{"formula": "CdHg2ZnS4", "sg": "R3m, no. 160", "xc": "r2SCAN", "remark": "doubtful", "κ_l,avg (300 K) [W/mK]": 1.159, "κ_ph(300 K) perpendicular to the c axis [W/mK]": 1.352, "lattice thermal conductivity κ_L along c at room temperature [W/mK]": 0.771, "average κ_L at room temperature (isotopically pure) [W/mK]": 1.170}
{"formula": "GeSi5N8", "sg": "F-43m, no. 216", "case": "uniaxially strained by +0.8% along [111]", "xc": "PET-OMat-S (machine-learned potential)", "κ_l,avg (300 K) [W/mK]": 62.12, "κ_ph(300 K) perpendicular to the c axis [W/mK]": 62.20, "lattice thermal conductivity κ_L along c at room temperature [W/mK]": 61.95, "average κ_L at room temperature (isotopically pure) [W/mK]": 66.13}
{"formula": "Mg2SSe", "sg": "R-3m", "case": "at 10 GPa", "xc": "PET-OMAD-S (machine-learned potential)", "κ_l,avg (300 K) [W/mK]": 12.67, "κ_ph(300 K) perpendicular to the c axis [W/mK]": 11.86, "lattice thermal conductivity κ_L along c at room temperature [W/mK]": 14.29, "average κ_L at room temperature (isotopically pure) [W/mK]": 13.37}
{"formula": "Nowotny–Juza LiMgAs", "xc": "PET-MAD-S 1.6 (machine-learned potential)", "κ_l,avg (300 K) [W/mK]": 11.82, "average κ_L at room temperature (isotopically pure) [W/mK]": 12.06}
{"formula": "silicon diselenide", "sg": "I-42d, no. 122", "xc": "PBEsol", "κ_l,avg (300 K) [W/mK]": 4.526, "κ_ph(300 K) perpendicular to the c axis [W/mK]": 4.163, "lattice thermal conductivity κ_L along c at room temperature [W/mK]": 5.251, "average κ_L at room temperature (isotopically pure) [W/mK]": 4.702}
{"formula": "Be3Zn5S7Se", "sg": "P3m1", "xc": "PBEsol", "remark": "doubtful", "κ_l,avg (300 K) [W/mK]": 13.57}
{"formula": "B3As2Sb", "sg": "P3m1, no. 156", "xc": "PET-OMat-S (machine-learned potential)", "κ_l,avg (300 K) [W/mK]": 281.2, "κ_ph(300 K) perpendicular to the c axis [W/mK]": 337.7, "lattice thermal conductivity κ_L along c at room temperature [W/mK]": 168.0, "average κ_L at room temperature (isotopically pure) [W/mK]": 330.0}
{"formula": "orthorhombic tantalum(V) nitride", "case": "under biaxial strain of +2.25% in the (010) plane", "xc": "PET-OMAD-S (machine-learned potential)", "κ_l,avg (300 K) [W/mK]": 8.388, "average κ_L at room temperature (isotopically pure) [W/mK]": 8.389}
{"formula": "Zn2GaAl3O8", "sg": "R-3m, no. 166", "case": "under biaxial strain of +1.2% in the (0001) plane", "xc": "PET-MAD-S 1.6 (machine-learned potential)", "κ_l,avg (300 K) [W/mK]": 20.13, "κ_ph(300 K) perpendicular to the c axis [W/mK]": 18.86, "lattice thermal conductivity κ_L along c at room temperature [W/mK]": 22.68, "average κ_L at room temperature (isotopically pure) [W/mK]": 20.67}
{"formula": "rock-salt magnesium sulfide", "sg": "Fm-3m, no. 225", "xc": "PET-OMat-S (machine-learned potential)", "κ_l,avg (300 K) [W/mK]": 15.41, "average κ_L at room temperature (isotopically pure) [W/mK]": 16.10}
{"formula": "rock-salt ZnO", "sg": "Fm-3m", "case": "-0.75% uniaxial strain along [001]", "xc": "PET-OMat-S+D3(BJ) (machine-learned potential)", "κ_l,avg (300 K) [W/mK]": 8.188, "κ_ph(300 K) perpendicular to the c axis [W/mK]": 8.137, "lattice thermal conductivity κ_L along c at room temperature [W/mK]": 8.288, "average κ_L at room temperature (isotopically pure) [W/mK]": 8.278, "experimental value": "unstrained ZnO (P63mc): thermal conductivity = 60 W/(m K), thermal conductivity = 54 W/(m K) (single crystal, along c, 300 K); unstrained ZnO (wurtzite, P63mc): thermal conductivity = 60 W/(m K) (in the basal plane)"}
{"formula": "CdHgZn3Se5", "sg": "R3m", "xc": "r2SCAN", "remark": "doubtful", "κ_l,avg (300 K) [W/mK]": 1.918, "average κ_L at room temperature (isotopically pure) [W/mK]": 1.966}
{"formula": "Zn3SeTe2", "sg": "I-4m2, no. 119", "xc": "PET-MAD-S 1.6+D3(BJ) (machine-learned potential)", "remark": "doubtful", "κ_l,avg (300 K) [W/mK]": 16.57, "κ_ph(300 K) perpendicular to the c axis [W/mK]": 17.89, "average κ_L at room temperature (isotopically pure) [W/mK]": 17.26}
{"formula": "GeSi5C6", "sg": "P3m1", "xc": "PET-OMat-S (machine-learned potential)", "κ_l,avg (300 K) [W/mK]": 187.4, "κ_ph(300 K) perpendicular to the c axis [W/mK]": 231.5, "lattice thermal conductivity κ_L along c at room temperature [W/mK]": 99.32, "average κ_L at room temperature (isotopically pure) [W/mK]": 235.6}
{"formula": "Ga3AlAs4", "sg": "Pmm2", "xc": "PET-MAD-S 1.6 (machine-learned potential)", "κ_l,avg (300 K) [W/mK]": 31.84, "average κ_L at room temperature (isotopically pure) [W/mK]": 32.38}
{"formula": "InAl2N3", "sg": "I-4m2, no. 119", "case": "uniaxially strained by -1.5% along [110]", "xc": "PET-MAD-S 1.6 (machine-learned potential)", "κ_l,avg (300 K) [W/mK]": 100.1, "κ_ph(300 K) perpendicular to the c axis [W/mK]": 121.7, "average κ_L at room temperature (isotopically pure) [W/mK]": 100.8}
{"formula": "Cd2TeS", "sg": "P-4m2, no. 115", "xc": "PBEsol", "κ_l,avg (300 K) [W/mK]": 4.561, "κ_ph(300 K) perpendicular to the c axis [W/mK]": 4.893, "lattice thermal conductivity κ_L along c at room temperature [W/mK]": 3.899, "average κ_L at room temperature (isotopically pure) [W/mK]": 4.633}
{"formula": "ZnCdTe2", "sg": "P-4m2", "case": "2 + 2 superlattice", "xc": "PET-OMat-S (machine-learned potential)", "κ_l,avg (300 K) [W/mK]": 4.530, "κ_ph(300 K) perpendicular to the c axis [W/mK]": 4.926, "lattice thermal conductivity κ_L along c at room temperature [W/mK]": 3.740, "average κ_L at room temperature (isotopically pure) [W/mK]": 4.622, "experimental value": "Cd0.5Zn0.5Te (alloy, F-43m): thermal conductivity = 2.473 W/(m K) (295 K, photopyroelectric diffusivity and effusivity)"}
{"formula": "indium nitride", "sg": "F-43m, no. 216", "xc": "PET-OMat-S (machine-learned potential)", "κ_l,avg (300 K) [W/mK]": 115.7, "average κ_L at room temperature (isotopically pure) [W/mK]": 117.5, "experimental value": "InN (P63mc): thermal conductivity = 1.2 W/(cm K)"}
{"formula": "Mg2HgZnTe4", "sg": "P3m1, no. 156", "xc": "PBEsol", "remark": "doubtful", "κ_l,avg (300 K) [W/mK]": 2.236, "κ_ph(300 K) perpendicular to the c axis [W/mK]": 2.714, "lattice thermal conductivity κ_L along c at room temperature [W/mK]": 1.280, "average κ_L at room temperature (isotopically pure) [W/mK]": 2.272}
{"formula": "2H-tungsten disulfide", "sg": "P6_3/mmc, no. 194", "xc": "PET-OMAD-S+D3(BJ) (machine-learned potential)", "κ_l,avg (300 K) [W/mK]": 129.7, "κ_ph(300 K) perpendicular to the c axis [W/mK]": 190.7, "lattice thermal conductivity κ_L along c at room temperature [W/mK]": 7.825, "average κ_L at room temperature (isotopically pure) [W/mK]": 172.7, "experimental value": "thermal conductivity = 53 W/(m K) (bilayer), thermal conductivity = 124 W/(m K) (in the basal plane, 295 K), thermal conductivity = 2.9 W/(m K) (along c, 295 K, frequency-domain thermoreflectance)"}
{"formula": "β-cristobalite-type germania", "sg": "I-42d, no. 122", "xc": "PET-OMat-S (machine-learned potential)", "κ_l,avg (300 K) [W/mK]": 17.44, "κ_ph(300 K) perpendicular to the c axis [W/mK]": 19.06, "lattice thermal conductivity κ_L along c at room temperature [W/mK]": 14.19, "average κ_L at room temperature (isotopically pure) [W/mK]": 17.87, "experimental value": "GeO2 (P42/mnm): thermal conductivity = 52.9 W/(m K) (film, 1100 nm, along c, 300 K, time-domain thermoreflectance)"}
{"formula": "NaLiNb2O4", "sg": "P-3m1, no. 164", "case": "1/1 SL", "xc": "PET-MAD-S 1.6 (machine-learned potential)", "κ_l,avg (300 K) [W/mK]": 15.39, "κ_ph(300 K) perpendicular to the c axis [W/mK]": 20.69, "lattice thermal conductivity κ_L along c at room temperature [W/mK]": 4.800, "average κ_L at room temperature (isotopically pure) [W/mK]": 15.45}
{"formula": "Mg2SiGeO6", "sg": "C2/m, no. 12", "xc": "PET-MAD-S 1.6 (machine-learned potential)", "κ_l,avg (300 K) [W/mK]": 9.701, "average κ_L at room temperature (isotopically pure) [W/mK]": 9.825}
{"formula": "rock-salt BaO", "sg": "Fm-3m", "case": "at 2 GPa", "xc": "PET-OMat-S (machine-learned potential)", "κ_l,avg (300 K) [W/mK]": 4.210, "average κ_L at room temperature (isotopically pure) [W/mK]": 4.218, "experimental value": "BaO (Fm-3m) at ambient pressure: thermal conductivity = 2.3 W/(m K) (300 K)"}
{"formula": "cubic zinc sulphide", "case": "uniaxially strained by +2% along [110]", "xc": "PET-MAD-S 1.6 (machine-learned potential)", "κ_l,avg (300 K) [W/mK]": 36.37, "average κ_L at room temperature (isotopically pure) [W/mK]": 40.67, "experimental value": "unstrained ZnS (F-43m): thermal conductivity = 27 W/(m K) (300 K)"}
{"formula": "KAlTe2", "sg": "I4/mcm, no. 140", "xc": "PET-MAD-S 1.6 (machine-learned potential)", "κ_l,avg (300 K) [W/mK]": 1.909, "κ_ph(300 K) perpendicular to the c axis [W/mK]": 0.915, "lattice thermal conductivity κ_L along c at room temperature [W/mK]": 3.899, "average κ_L at room temperature (isotopically pure) [W/mK]": 1.933}
{"formula": "ScGe2TaO8", "sg": "I-4, no. 82", "xc": "PET-MAD-S 1.6 (machine-learned potential)", "κ_l,avg (300 K) [W/mK]": 7.863, "κ_ph(300 K) perpendicular to the c axis [W/mK]": 9.482, "lattice thermal conductivity κ_L along c at room temperature [W/mK]": 4.625, "average κ_L at room temperature (isotopically pure) [W/mK]": 7.916}
{"formula": "Cd3MgS3Se", "sg": "P3m1, no. 156", "xc": "r2SCAN", "remark": "doubtful", "κ_l,avg (300 K) [W/mK]": 7.506, "lattice thermal conductivity κ_L along c at room temperature [W/mK]": 4.993, "average κ_L at room temperature (isotopically pure) [W/mK]": 7.728}
{"formula": "B8As7P", "sg": "P3m1, no. 156", "xc": "r2SCAN", "κ_l,avg (300 K) [W/mK]": 321.1, "κ_ph(300 K) perpendicular to the c axis [W/mK]": 328.1, "lattice thermal conductivity κ_L along c at room temperature [W/mK]": 306.9, "average κ_L at room temperature (isotopically pure) [W/mK]": 341.2}
{"formula": "TiGeO4", "sg": "I-4m2, no. 119", "xc": "r2SCAN", "remark": "doubtful: two programs disagree under PBEsol", "κ_l,avg (300 K) [W/mK]": 22.51, "κ_ph(300 K) perpendicular to the c axis [W/mK]": 24.90, "lattice thermal conductivity κ_L along c at room temperature [W/mK]": 17.73, "average κ_L at room temperature (isotopically pure) [W/mK]": 22.92}
{"formula": "trigonal Se", "sg": "P3121", "xc": "PET-OMat-S+D3(BJ) (machine-learned potential)", "κ_l,avg (300 K) [W/mK]": 2.774, "κ_ph(300 K) perpendicular to the c axis [W/mK]": 1.735, "lattice thermal conductivity κ_L along c at room temperature [W/mK]": 4.851, "average κ_L at room temperature (isotopically pure) [W/mK]": 2.824, "experimental value": "thermal conductivity = 2.04 W/(m K) (300 K), thermal conductivity = 1.3 W/(m K) (in the basal plane, 300 K, compiled reference value), thermal conductivity = 4.52 W/(m K) (along c, 300 K, recommended value from a compilation of measurements)"}